Simulation summary

| Compound | Symmetry | System | Method | Remark | Result | experimental value |
|---|---|---|---|---|---|---|
| rock salt TiN | Fm3̄m | uniaxially strained by -0.8% along [111] | MEAM (force field) | - | volume 9 Å³/atom | unstrained TiN (Fm-3m): volume 9.51 Å³/atom (diffraction) |
| strontium aluminum hafnium oxide (SrAl₂HfO₆) | Imm2 | (100) in-plane biaxial strain of +3% | HSE06@PBE | - | calculated electronic band gap 6.0 eV | - |
| PbHgSSe | R3m | - | DFT (LDA) | - | volume 30 Å³/atom | - |
| iron cobalt platinum boride (Fe₂CoPtB₂) | Cm | - | WC | - | magnetic moment per atom 1.0 μ_B/atom | - |
| mercury zinc sulfide (HgZn₃S₄) | Pm | (010) in-plane biaxial strain of +1% | Stillinger-Weber (force field) | - | volume 21 Å³/atom | - |
| Sb4S4BrI3 | Pm | -0.5% uniaxial strain along [001] | PBE+D3(BJ) | doubtful | m_h* (harmonic average over directions) 1.244 m_0 | - |
| titanium molybdenum silicide (TiMoSi₂) | Pmc2₁ | (100) in-plane biaxial strain of +0.75% | optB88-vdW | - | volume 15 Å³/atom | - |
| A15 Nb3Pt | Pm-3n | +2% uniaxial strain along [110] | DFT-PBEsol | - | D_calc 11.60 g/cm³; average nearest-neighbour interatomic distance 2.639 Å; smallest first-neighbour distance of niobium 2.556 Å; longest Nb–X distance (X = first-shell neighbor) 3.191 Å; average Poisson strain -0.667 % | unstrained Nb3Pt (Pm-3n): density 11.5 g/cm³ |
| WP | Fm-3m | at 10 GPa | AM05 | - | volume 14 Å³/atom | WP (Pnma) at ambient pressure: volume 14.39 Å³/atom (diffraction) |
| wurtzite InP | - | - | DFT-PBE | - | formation enthalpy -0.3 eV atom⁻¹ | InP (F-43m): formation enthalpy -88.7 kJ/mol (298 K) |
| cubic Ag₂O | Pn3̄m | uniaxially strained by +0.8% along [110] | DFT-PBE | - | volume 19 Å³/atom | unstrained Ag2O (Pn-3m): volume 17.50 Å³/atom (diffraction) |
| RbB2C6 | Amm2 | - | PET-OMat-S (machine-learned potential) | without LO-TO splitting | ω_max(Γ) 1335 cm⁻¹ | - |
| Mn₃Sn intermetallic | P6₃/mmc | - | DFT (LDA) | - | average DOS within approximately ±0.2 eV of the Fermi level 1.269 states/eV per atom; spin polarisation near the Fermi level 50.38 %; maximum site-projected spin moment 1.438 μB | ordered moment 3 μB (for Mn, by neutron diffraction) |
| GeSb2Se4 | - | sheet | MS2 | - | calculated E_g (direct) 0.434 eV | - |
| Sb₂S₃ | C2/m | uniaxial [100] strain of -4.5%, laterally clamped | PBE+D3(BJ) | - | elastic strain energy 7.949 meV per atom; stress along the uniaxial loading direction (positive for tension) -2.666 GPa | - |
| Ga₂Al₂AsSb₃ | R3m | - | B3LYP | - | calculated E_g (direct) 1.309 eV | - |
| Li₄CTe₆O | P6̄2m | - | DFT-PBE | - | volume 24 Å³/atom | - |
| W3ReSe8 | Pmm2 | - | PBE+D3(BJ) | - | calculated electronic band gap 0.0 eV | - |
| Mg₂CdPI₂Cl | P4/mmm | uniaxially strained by -1% along [001] | DFT-PBE | - | volume 27 Å³/atom | - |
| HTaO₃ | R3̄c | 4 GPa | DFT (LDA) | - | volume 9 Å³/atom | - |
| SbNbS₄ | I4̄ | - | DFT-PBEsol | - | volume 28 Å³/atom | - |
| Ir₃Co₅ intermetallic | Cmm2 | - | DFT-PBEsol | - | average DOS within approximately ±0.2 eV of the Fermi level 1.403 states/eV per atom; spin polarisation near the Fermi level -9.37 %; maximum site-projected spin moment 1.405 μB | - |
| zirconium tungsten carbide (ZrWC₂) | P6̄m2 | (0001) in-plane biaxial strain of -2% | DFT-PBEsol | - | strain perpendicular to the (0001) plane 0.734 % | - |
| tin nitride (Sn₃N₄) | P31c | - | PET-OMAD-S (machine-learned potential) | without LO-TO splitting | ω_max(Γ) 757 cm⁻¹ | - |
| Pb4SnTe5 | C2/m | +1% biaxial strain in the (100) plane, other dimensions held | DFT-PBEsol | doubtful | electron effective mass 0.12 m_0 | - |
| In3ScN4 | Pm | on the lattice of In3AlN4 | hybrid DFT (HSE06) | - | calculated electronic band gap 1.9 eV | - |
| rhenium telluride (ReTe₂) | P6₃/mmc | - | PET-OMat-S (machine-learned potential) | doubtful: it includes the strain energy of another functional's geometry | formation enthalpy 0.2 eV atom⁻¹ | - |
| iron nickel titanium oxide (FeNiTi₂O₆) | R3 | (0001) in-plane biaxial strain of +2% | SevenNet-0 (machine-learned potential) | - | elastic strain energy 6.638 meV per atom; average of the two in-plane principal stresses (tension taken as positive) 5.058 GPa | - |
| B2 CsAu | - | 2 GPa | DFT-PBEsol | - | m_h* (harmonic average over directions) 0.089 m_0 | - |
| CdSiN2 | R3m | - | DFT-PBEsol | - | lowest zone-center optical phonon frequency (negative if imaginary) 116.5 cm⁻¹ | - |
| otavite (CdCO₃) | R3̄c | (101̄0) in-plane biaxial strain of -1.5% | DFT-PBE | - | volume 12 Å³/atom | unstrained CdCO3 (R-3c): volume 11.39 Å³/atom (diffraction) |
| indium gallium aluminum arsenide (InGaAl₈As₁₀) | Cm | (100) in-plane biaxial strain of -2% | DFT-PBE | - | m_h* (harmonic average over directions) 0.231 m_0; elastic strain energy 8.314 meV per atom; average of the two in-plane principal stresses (tension taken as positive) -2.806 GPa | - |